DFT results

We ran AM05 on Ge3Si11 (R3m) and found that its harmonic average of the effective mass of holes over crystal directions is 0.188 m_e.
We ran SevenNet-l3i5 (machine-learned potential) on K2RuBr6 (Fm-3m, No. 225) and found that its Hill shear modulus is 4.26 GPa, its Young's modulus (Voigt–Reuss–Hill average) is 11.39 GPa, its c11 is 15.51 GPa, its c12 is 9.76 GPa, its c44 is 5.54 GPa and its Hill-averaged Poisson ratio is 0.337.
When LaScZn2 (P4/mmm) is calculated with DFT-r2SCAN, the cell volume per atom is 22.1 Å³ per atom.
When InAlB2N4 (Pm, No. 6) (at the lattice parameters of GaAlB2N4) is calculated with DFT-HSE06, the computed minimum direct energy gap is 4.083 eV.
We ran DFT-r2SCAN on W2Nb5 (R-3m, No. 166) (remark: without LO-TO splitting) and found that its highest-frequency Γ mode without LO–TO splitting is 240 cm^-1.
We ran r2SCAN+rVV10 on BN (P-6m2, No. 187) (remark: without LO-TO splitting) and found that its highest-frequency Γ mode without LO–TO splitting is 1375 cm^-1. Experiment gives BN (hexagonal, AA' stacking, P63/mmc) a highest zone-centre phonon of 1366 cm⁻¹ (Raman spectroscopy).
We ran CHGNet 0.3.0 (machine-learned potential) on In5Ga2Sb3As4 (R3m) (-2.4% uniaxial strain along [0001]) (remark: without LO-TO splitting) and found that its highest-frequency Γ mode without LO–TO splitting is 167 cm^-1.
We ran DFT-HSE06 on PtSi4C4Sn (P3m1, No. 156) (remark: without LO-TO splitting) and found that its highest-frequency Γ mode without LO–TO splitting is 928 cm^-1.
We ran OFR2 on PdCu4 (I4/m) (+2.25% uniaxial strain along [001], other dimensions held) and found that its average DOS within approximately ±0.2 eV of the Fermi level is 0.327 states/eV per atom, its E(ε) − E(0) is 4.379 meV/atom and its uniaxial stress (tension positive) is 4.720 GPa.
When ZrAuGa (F-43m) is calculated with DFT-r2SCAN, the E_f is -0.66 eV/atom.
We ran DFT-HSE06 on ordered SnSe1.5S0.5 (Fmm2, No. 42) and found that its computed Eg is 0.00 eV.
When MgMoO4 (Cmcm) is calculated with PET-OMAD-S (machine-learned potential), the B0 is 58 GPa.
When LaPdZnGa2 (I-4m2, No. 119) is calculated with PET-OMat-S (machine-learned potential), the Hill shear modulus is 22.76 GPa, the Young's modulus (Voigt–Reuss–Hill average) is 62.41 GPa, the c11 is 123.3 GPa, the c12 is 50.26 GPa, the c13 is 68.62 GPa and the c33 is 104.0 GPa.
We ran DFT-HSE06 on NaRa2O6Cl (Fm-3m, No. 225) (remark: doubtful) and found that its harmonic average of the effective mass of holes over crystal directions is 3.396 m_e.
When ordered Cs0.5Rb0.5S (Pmc2_1, No. 26) is calculated with DFT-PBEsol, the lowest optical-branch frequency at the BZ center (negative for an imaginary mode) is 27.26 cm^-1, the direction-averaged optical dielectric constant is 4.021 and the orientationally averaged refractive index in the long-wavelength limit is 2.005.
We ran DFT-HSE06 on CuInSn (P63mc) (on the lattice of AuInSn) and found that its average DOS within approximately ±0.2 eV of the Fermi level is 0.417 states/eV per atom.